MgPtGa in No. 107 / DFT (LDA) / volume per atom: 15.3 Å3/atom
C4H6I2N2Zn in No. 63, at 2 GPa / r2SCAN+rVV10 / volume per atom: 14.5 Å3/atom [measured: C4H6I2N2Zn (Cmcm) at ambient pressure: volume = 17.37 Å³/atom (220 K, diffraction)]
MgCrMn2B4 in No. 47 / OFR2 / volume per atom: 8.9 Å3/atom
LuInO3 in No. 36 / r2SCAN+D3(BJ) / volume per atom: 13.3 Å3/atom
Mn13Fe3 in No. 38 / DFT-r2SCAN (remark: doubtful) / volume per atom: 14.7 Å3/atom
Sn5STe4 in No. 166, at 6 GPa / PET-OMat-S (machine-learned potential) / volume per atom: 27.8 Å3/atom
MgZnO2 in P3m1, -3% uniaxial strain along [11-20] / LDA+U / volume per atom: 11.0 Å3/atom
In2ScB2N5 in No. 8 / DFT-PBEsol / volume per atom: 10.6 Å3/atom
ScAl2GaN4 in No. 65 / DFT-HSE06 / volume per atom: 9.4 Å3/atom
γ''-NbNi3, +1% uniaxial strain along [001] / PET-OMat-S (machine-learned potential) / volume per atom: 12.4 Å3/atom [measured: unstrained NbNi3 (I4/mmm): volume = 12.14 Å³/atom (diffraction)]
ScTiCu4Ga2 in P4/mmm / DFT-PBEsol / volume per atom: 14.3 Å3/atom
Y4HfZr3O14 in R-3m, -1.5% biaxial strain in the (0001) plane / DFT-PBEsol / volume per atom: 12.6 Å3/atom
L21 NbCo2Al / DFT-PBEsol / volume per atom: 12.8 Å3/atom
L12 PdCu3 in Pm-3m / DFT-r2SCAN / volume per atom: 12.4 Å3/atom [measured: volume = 12.56 Å³/atom (diffraction)]
HfTaNb2W4 in No. 12 / DFT-r2SCAN / volume per atom: 17.1 Å3/atom
Hf3ScAs2 in P-4m2 / GAM / volume per atom: 18.8 Å3/atom
Ru2AgCu4 in R3m, +2.25% biaxial strain in the (0001) plane / DFT-PBEsol / volume per atom: 13.2 Å3/atom
TiRuSi in No. 62 / CHGNet 0.3.0 (machine-learned potential) / volume per atom: 14.6 Å3/atom [measured: TiRuSi (Ima2): volume = 14.16 Å³/atom (diffraction)]
HfZn3AlGa2 in No. 1 / DFT-PBEsol / volume per atom: 17.5 Å3/atom
In2AlN2As in No. 156, -2% biaxial strain in the (0001) plane / DFT-r2SCAN / volume per atom: 17.1 Å3/atom
3R-NbS2 in R3m, +3% uniaxial strain along [11-20] / DFT (LDA) / volume per atom: 18.2 Å3/atom
LiTiIrSi in No. 216 / DFT-PBEsol / volume per atom: 13.1 Å3/atom
Cu2C3S3 in No. 2, at 9 GPa / DFT-PBEsol / volume per atom: 11.9 Å3/atom
TiScBr6 in R-3 / DFT-r2SCAN / volume per atom: 28.0 Å3/atom
Cs2Cd2SbBi in No. 99 / TM / volume per atom: 36.4 Å3/atom
Sc4Rh8Zn2CdGa in No. 139 / DFT-r2SCAN / volume per atom: 15.2 Å3/atom
Rb2CdPbTe4 in No. 125 / DFT-PBEsol / volume per atom: 35.2 Å3/atom
CS2 in No. 136 / rVV10 / volume per atom: 25.8 Å3/atom
Mg4Ge3Se5Te2 in R3m, -3% biaxial strain in the (0001) plane / DFT-PBEsol / volume per atom: 21.6 Å3/atom
Zn3InAlTe6 in R3 / DFT-PBEsol / volume per atom: 30.2 Å3/atom
Cu2NiSn in No. 123 / DFT-HSE06 / volume per atom: 13.7 Å3/atom [measured: Cu2NiSn (Fm-3m): volume = 13.26 Å³/atom (diffraction)]
wurtz-stannite Ag2HgGeS4 / DFT-PBEsol / volume per atom: 22.4 Å3/atom